Simulation summary

Within HSE06 hybrid DFT, wurtzite GaN alloyed with Ca and Si at 16.7% and 16.7% of the cation sites, respectively (zero external stress, random alloy modelled by one Ga₃₂Ca₈Si₈N₄₈ SQS) (remark: not checked against measurements) is found to have an a-axis lattice constant of 3.240 Å and a unit-cell edge c of 5.211 Å.

perovskite-type SrTiO₃ with 1 Mg on the Ti sublattice and 1 vacancy on the O sublattice per 8 formula units (stress-free P1 cell, most stable ordering found, pseudocubic frame with a ≤ b ≤ c) was studied in r2SCAN+rVV10 (remark: not checked against measurements; its symmetry isn't settled), where its a-axis lattice constant equals 3.893 Å, its length of lattice vector b equals 3.902 Å, its cell parameter along the c axis equals 3.906 Å, its unit-cell volume per formula unit (V/Z) equals 59.34 Å3 and its avg. ∠M–X–M (X = anion linking MX₆ octahedra) equals 173.3 degrees.

an anatase TiO₂ supercell of 8 formula units with 2 Ti replaced by Ga and 2 H added interstitially (relaxed to zero stress, lowest-energy configuration sampled, SG P21, axes as in ideal anatase, a ≤ b) was studied in DFT (PBEsol) (remark: not checked against measurements), where its a-axis lattice constant equals 3.733 Å, its length of lattice vector b equals 3.733 Å, its cell parameter along the c axis equals 9.757 Å, its unit-cell volume per formula unit (V/Z) equals 33.99 Å3 and its maximum lattice angle deviation from 90° equals 0.4 degrees.

wurtzite-type ZnO with strontium substituted on 25% of the cation sites (zero external stress, random alloy modelled by one Zn₃₆Sr₁₂O₄₈ SQS) was studied in r2SCAN+rVV10 (remark: not checked against measurements), where its a-axis lattice constant equals 3.394 Å and its unit-cell edge c equals 5.352 Å.

AuCu3-type YTl3 (Pm-3m) was studied in DFT (PBEsol), where its cell parameter a equals 4.677 Å. In experiments on it, a = 4.678 Å (experimental value quoted from Havinga et al. 1970).

Within r2SCAN+rVV10, Y-doped layered hexagonal GaN (4.17% of cation sites, layers held flat) (zero external stress, random alloy modelled by one Ga₄₆Y₂N₄₈ SQS) (remark: not checked against measurements) is found to have an a-axis lattice constant of 3.332 Å and a unit-cell edge c of 4.705 Å.

Within r2SCAN+rVV10, bulk fcc Rh (free of mechanical stress) (remark: not checked against measurements) is found to have a lattice constant a of 3.795 Å.

Within DFT-LDA, w-Zn₀.₆₇Mg₀.₃₃O with 2.08% Hf and 2.08% compensating vacancies on the cation sublattice (zero external stress, random alloy modelled by one Zn₃₀Mg₁₆HfO₄₈ SQS) (remark: not checked against measurements) is found to have an a-axis lattice constant of 3.231 Å and a unit-cell edge c of 5.042 Å.

(Mg, Ta) co-doped rutile TiO₂ with 1 Mg and 2 Ta on Ti sites in 16 formula units (lowest-energy configuration found, relaxed to zero stress, space group Cm, parent rutile axes with a ≤ b) was studied in r2SCAN+rVV10 (remark: not checked against measurements; the rutile cell can't hold a distortion that may lower it), where its a-axis lattice constant equals 4.611 Å, its length of lattice vector b equals 4.611 Å, its cell parameter along the c axis equals 2.972 Å, its unit-cell volume per formula unit (V/Z) equals 31.59 Å3 and its maximum lattice angle deviation from 90° equals 0.1 degrees.

wurtzite GaN alloyed with Mg and Ta at 25% and 12.5% of the cation sites, respectively (zero external stress, random alloy modelled by one Ga₃₀Mg₁₂Ta₆N₄₈ SQS) was studied in HSE06 hybrid DFT (remark: not checked against measurements), where its a-axis lattice constant equals 3.267 Å and its unit-cell edge c equals 5.225 Å.

rocksalt-structured GaN with 4.17% of its cation sites taken by Zn and 4.17% by Ti (zero external stress, random alloy modelled by one Ga₄₄Zn₂Ti₂N₄₈ SQS) was studied in DFT-LDA (remark: not checked against measurements), where its a-axis lattice constant equals 4.189 Å.

Within r2SCAN+rVV10, perovskite SrTiO3 with 4 Ca for Sr in 8 formula units (one quasi-random cell, (001) film at 0% biaxial strain, space group Pm, pseudocubic axes a ≤ b) (remark: not checked against measurements; for one orientation of the dopants) is found to have an a-axis lattice constant of 3.868 Å, a length of lattice vector b of 3.868 Å, a cell parameter along the c axis of 3.849 Å and a unit-cell volume per formula unit (V/Z) of 57.57 Å3.

Within DFT-LDA, Ba-substituted polar orthorhombic Hf₀.₅Zr₀.₅O₂ with Ba on 3.12% of cation sites and 1.56% of the O sites vacant to compensate it ((111) film, 0% biaxial strain, one Zr₁₆Hf₁₅BaO₆₃ SQS) (remark: not checked against measurements) is found to have an a-axis lattice constant of 5.216 Å, a unit-cell dimension along the b axis of 5.002 Å and a unit-cell edge c of 5.036 Å.

Within r2SCAN meta-GGA, polar orthorhombic Hf₀.₅Zr₀.₅O₂ (Pca2₁) with N on 3.12% of anion sites, charge-compensated by vacancies on 1.56% of O sites ((001) film, +2% biaxial strain, one Hf₁₆Zr₁₆O₆₁N₂ SQS) (remark: not checked against measurements) is found to have an a-axis lattice constant of 5.368 Å, a unit-cell dimension along the b axis of 5.154 Å and a unit-cell edge c of 5.039 Å.

Sr-substituted polar orthorhombic ZrO₂ with Sr on 6.25% of cation sites and 3.12% of the O sites vacant to compensate it (zero external stress, random alloy modelled by one Zr₃₀Sr₂O₆₂ SQS) was studied in r2SCAN+rVV10 (remark: not checked against measurements), where its a-axis lattice constant equals 5.293 Å, its unit-cell dimension along the b axis equals 5.067 Å and its unit-cell edge c equals 5.134 Å.

Within DFT (PBEsol), Lu-doped layered hexagonal AlN (8.33% of cation sites, layers held flat) (wz (0001) in-plane lattice, ε∥ = -3%, 1 SQS, Al₄₄Lu₄N₄₈) (remark: not checked against measurements) is found to have an a-axis lattice constant of 3.070 Å and a unit-cell edge c of 4.669 Å.

Lu-doped layered hexagonal GaN (16.7% of cation sites, layers held flat) (wz (0001) in-plane lattice, ε∥ = -1%, 1 SQS, Ga₄₀Lu₈N₄₈) was studied in DFT (PBEsol) (remark: not checked against measurements), where its a-axis lattice constant equals 3.236 Å and its unit-cell edge c equals 5.216 Å.

Within DFT (PBEsol), Hf₀.₅Zr₀.₅O₂ in the polar orthorhombic Pca2_1 structure with La replacing 12.5% and Ge replacing 6.25% of the cations, charge-balanced by vacancies on 3.12% of the O sites (zero external stress, random alloy modelled by one Hf₁₃Zr₁₃La₄Ge₂O₆₂ SQS) (remark: not checked against measurements) is found to have an a-axis lattice constant of 5.265 Å, a unit-cell dimension along the b axis of 5.126 Å and a unit-cell edge c of 5.144 Å.

Within r2SCAN meta-GGA, rock-salt ZrC (Fm-3m) is found to have a cell parameter a of 4.712 Å. In experiments on it, a = 4.699 Å (fcc, arc-melted, 14.0 wt% C overall (excess carbon), <0.4 wt% O).

Within r2SCAN meta-GGA, rock salt Al0.75Sc0.25N with Mg on 18.8% of the cation sites and compensating vacancies on 6.25% of the N sites (stress-free, one quasi-random Al27Sc12Mg9N45 cell) (remark: not checked against measurements) is found to have an a-axis lattice constant of 4.242 Å.

Within DFT-LDA, Ba-substituted perovskite SrTiO₃ (4 Ba on Sr sites per 8 formula units) (disorder modeled by one SQS, zero external stress, Cc space group, a ≤ b ≤ c in pseudocubic notation) (remark: not checked against measurements) is found to have an a-axis lattice constant of 3.898 Å, a length of lattice vector b of 3.898 Å, a cell parameter along the c axis of 3.907 Å, a unit-cell volume per formula unit (V/Z) of 59.37 Å3 and an avg. ∠M–X–M (X = anion linking MX₆ octahedra) of 175.9 degrees.

Within DFT-LDA, w-Al₀.₇₅Sc₀.₂₅N with 6.25% Si and 2.08% compensating vacancies on the cation sublattice ((0001) film, -2% biaxial strain, one Al₃₂Sc₁₂Si₃N₄₈ SQS) (remark: not checked against measurements) is found to have an a-axis lattice constant of 3.130 Å and a unit-cell edge c of 5.041 Å.

Within r2SCAN meta-GGA, Cr-substituted polar orthorhombic ZrO₂ with Cr on 18.8% of cation sites and 4.69% of the O sites vacant to compensate it (zero external stress, random alloy modelled by one Zr₂₆Cr₆O₆₁ SQS) (remark: not checked against measurements; the polar phase is strongly distorted) is found to have an a-axis lattice constant of 5.225 Å, a unit-cell dimension along the b axis of 5.046 Å and a unit-cell edge c of 5.073 Å.

bulk bcc W (free of mechanical stress) was studied in r2SCAN+rVV10 (remark: not checked against measurements), where its lattice constant a equals 3.153 Å.

Within r2SCAN+rVV10, wurtzite GaN with Y on 8.33% of the cation sites ((0001) film at +3% biaxial strain, one quasi-random Ga44Y4N48 cell) (remark: not checked against measurements) is found to have an a-axis lattice constant of 3.329 Å and a unit-cell edge c of 5.111 Å.

Si/C co-substituted wurtzite AlN (2.08% of cation sites Si, 2.08% of anion sites C) (zero external stress, random alloy modelled by one Al₄₇SiCN₄₇ SQS) was studied in DFT-LDA (remark: not checked against measurements), where its a-axis lattice constant equals 3.088 Å and its unit-cell edge c equals 4.945 Å.

Ru₂B₃ (ruthenium boride) (P6₃/mmc) was studied in DFT (PBEsol), where its cell parameter a equals 2.8925 Å and its unit-cell edge length c equals 12.7397 Å. Measurements on Ru2B3 (P63/mmc) find a = 2.905, c = 12.81 Å (hexagonal).

wurtzite-type AlN with indium substituted on 16.7% of the cation sites ((0001) film, +1% biaxial strain, one Al₄₀In₈N₄₈ SQS) was studied in r2SCAN+rVV10 (remark: not checked against measurements), where its a-axis lattice constant equals 3.204 Å and its unit-cell edge c equals 5.070 Å.

YCo2B2 (I4/mmm) was studied in DFT (PBEsol), where its cell parameter a equals 3.511 Å and its unit-cell edge length c equals 9.2806 Å. In the lab, it shows a = 3.56 Å (298 K).

Within r2SCAN+rVV10, polar o-Hf₀.₅Zr₀.₅O₂ with 12.5% of the cations replaced by Ce ((111) film, +2% biaxial strain, one Hf₁₄Zr₁₄Ce₄O₆₄ SQS) (remark: not checked against measurements) is found to have an a-axis lattice constant of 5.332 Å, a unit-cell dimension along the b axis of 5.139 Å and a unit-cell edge c of 5.159 Å.

layered hexagonal (held flat) GaN with Lu on 8.33% of the cation sites (clamped to the wurtzite phase's (0001) plane at -2% biaxial strain, one quasi-random Ga44Lu4N48 cell) was studied in DFT (PBEsol) (remark: not checked against measurements), where its a-axis lattice constant equals 3.161 Å and its unit-cell edge c equals 5.643 Å.

Within DFT (PBEsol), a rutile TiO₂ supercell (8 formula units) with 1 Dy substituting for Ti and 1 F for O (lowest-energy configuration found, relaxed to zero stress, space group Cm, parent rutile axes with a ≤ b) (remark: not checked against measurements) is found to have an a-axis lattice constant of 4.710 Å, a length of lattice vector b of 4.710 Å, a cell parameter along the c axis of 3.016 Å, a unit-cell volume per formula unit (V/Z) of 33.39 Å3 and a maximum lattice angle deviation from 90° of 3.6 degrees.